Simulation summary

With rSCAN, we obtain for a Fe substitutional on Ga (next to 1 Ga, 2 Se and 1 Te) in monoclinic Ga3Te2Se (C2/m) (sublattice concentration 1/18) (remark: doubtful: the moment doesn't fit the electron count, so bands are partly filled on this k-mesh) a total spin magnetic moment of the cell of 3.247 μ_B and a largest local magnetic moment (spin contribution) of 3.049 μ_B.

With PET-MAD-S 1.6+D3(BJ) (machine-learned potential), we obtain for a (110)-oriented chalcopyrite InAgSe2 surface (I-42d) (film thickness 8.8 Å) a surface energy per unit area of 0.46 J/m^2.

With HSE06, we obtain for Ge substituting for P (site 3 of 3) in Ga4Al2P3As3 (P3m1) (1 in 9) a calculated largest energy gap near the Fermi level of 1.558 eV and a calculated highest occupied to lowest unoccupied eigenvalue gap of 0.000 eV.

With PBE, we obtain for a (010)-oriented orthorhombic Ni2GeSi surface (Pmn21) (film thickness 5.3 Å) a surface energy per unit area of 1.60 J/m^2.

With PBEsol, we obtain for a (11-20)-oriented rhombohedral Ta2CAl surface (R-3m) (film thickness 6.2 Å) a ⟨dNN⟩ of 2.284 Å, a distance between the top and bottom atomic planes of the slab of 4.649 Å and a smallest interatomic separation of 2.077 Å.

With r2SCAN, we obtain for an As substitutional on C (site 5 of 5) in trigonal C5Si (P3m1) (+0.75% biaxial strain in the (0001) plane (cubic {111}), 1 in 45 substituted) (remark: doubtful: it includes the strain energy of another functional's geometry) a substitutional energy of 4.15 eV.

As measured, ZnS (F-43m) has a band gap of 3.8 eV (cubic, single crystal). With HSE06, we obtain for sphalerite (ZnS) a calculated E_gap of 3.47 eV.

As measured, SiO2 (amorphous) has an electron affinity of 0.9 eV (298 K). Calculations on a (0001)-oriented α-quartz SiO2 surface (film thickness 7.4 Å) with BLYP yield an electron affinity of 4.87 eV.

With TPSS, we obtain for a 2D slab of GaSBr an electron affinity of 4.77 eV.

Calculations on orthorhombic ZnCdTe2 (Pmn21) with PBE yield a calculated lowest direct band-gap energy E_dir of 0.717 eV.

Experiment gives Ge (Fd-3m) a Poisson's ratio of 0.207 (isotropic average of measured elastic constants), a longitudinal speed of sound of 5400 m/s (low frequency), a transverse speed of sound of 3.18 km/s (298 K, quasi-isotropic) and a Debye temperature of 370 K (diamond structure, approximate value). With PBE, we obtain for diamond-cubic Ge a Voigt-Reuss-Hill Poisson ratio ν_VRH of 0.202, a polycrystalline longitudinal sound velocity of 4.849 km s⁻¹, a transverse sound velocity vt of the polycrystalline aggregate of 2.964 km s⁻¹ and an elastic Debye temperature θD of 337.4 K.

With r²SCAN+rVV10, we obtain for a neutral Zn-on-Si antisite in ZnSiO3 (C2/m) (30-atom cell) a total spin magnetic moment of the cell of 1.903 μ_B and a largest local magnetic moment (spin contribution) of 0.348 μ_B.

With PBE, we obtain for a (100)-oriented orthorhombic CoCu2O3 surface (Pmmn) (film thickness 7.6 Å) (remark: not the ground state) a total magnetic moment per atom of 0.44 Bohr magnetons per atom.

Calculations on a 2D slab of Sb2SeS2 with PBE+D3 yield an electron affinity of 5.06 eV.

With PBEsol, we obtain for a thin (100)-oriented layer of HfO2 (t ≈ 8 Å, outermost O atoms replaced with Se) a calculated E_gap of 0.77 eV.

With r2SCAN, we obtain for a (11-20)-oriented trigonal SnInPd surface (P3m1) (film thickness 3.4 Å) a work function φ of 4.27 eV.